Within PBEsol, GaS (R3̄m, rhombohedral) is found to have a computed energy band gap of 1.3 eV. When GaS (3-layer polytype, R-3m) is measured, the band gap is 2.55 eV (film, room-temperature photoluminescence). The (111) face of vacancy-ordered double perovskite Cs₂TeI₆ (13.4 Å film) was studied in PBEsol, where its computed energy band gap equals 1.4 eV. As measured, bulk Cs2TeI6 (Fm-3m) has a band gap of 1.5 eV (powder, 300 K, UV-vis absorption). Within PBEsol, Ge₂SiCN₄O₂ (P1, triclinic) is found to have a computed energy band gap of 3.5 eV. Within TPSS, VAlSb (P3₁12, trigonal) is found to have a computed energy band gap of 0.0 eV. Within HSE03, a sheet of Hf2ZrSe6 is found to have a computed energy band gap of 0.9 eV. A thin (001)-oriented layer of HfO₂ (about 10 Å thick, with Se for the outermost O) was studied in LDA, where its computed energy band gap equals 2.1 eV. HfZrGe2O8 (Pm) was studied in HSE06@PBE, where its computed energy band gap equals 5.7 eV. The (100) face of HfGeO₄ (I4̄m2, tetragonal) (5.7 Å film) was studied in PBEsol, where its computed energy band gap equals 2.6 eV. Within HSE06@PBE, the (110) face of antifluorite Na₂Se (Fm3̄m, cubic) (14.5 Å film) is found to have a computed energy band gap of 2.9 eV. GaAlPAs (P3m1, trigonal) was studied in HSE06@PBE, where its computed energy band gap equals 1.8 eV. The (101̄0) face of HfMoP (P6̄2m, hexagonal) (18.0 Å film) was studied in PBEsol, where its computed energy band gap equals 0.0 eV. Within PBE0, Cu₂HgI₄ (P4̄2m, tetragonal) is found to have a computed energy band gap of 1.7 eV. Experiment gives Cu2HgI4 (I-42m) a band gap of 1.96 eV (film, optical measurement). The (100) face of BaCdSbF (P4/nmm, tetragonal) (6.8 Å film) was studied in r2SCAN, where its computed energy band gap equals 0.6 eV. Within PBEsol, the (010) face of GdYGe₂ (Amm2, orthorhombic) (4.3 Å film) is found to have a computed energy band gap of 0.0 eV. Within PBE+rVV10L, the (0001) surface of ilmenite-type MgGeO3 (R-3) (18.3 Å film) is found to have a computed energy band gap of 3.8 eV. In experiments on bulk MgGeO3 (Pbca), the optical gap is 5.68 eV (polycrystal, 295 K, diffuse reflectance). Within vdW-DF-cx, a thin (110)-oriented layer of AgCl (about 10 Å thick) is found to have a computed energy band gap of 1.0 eV.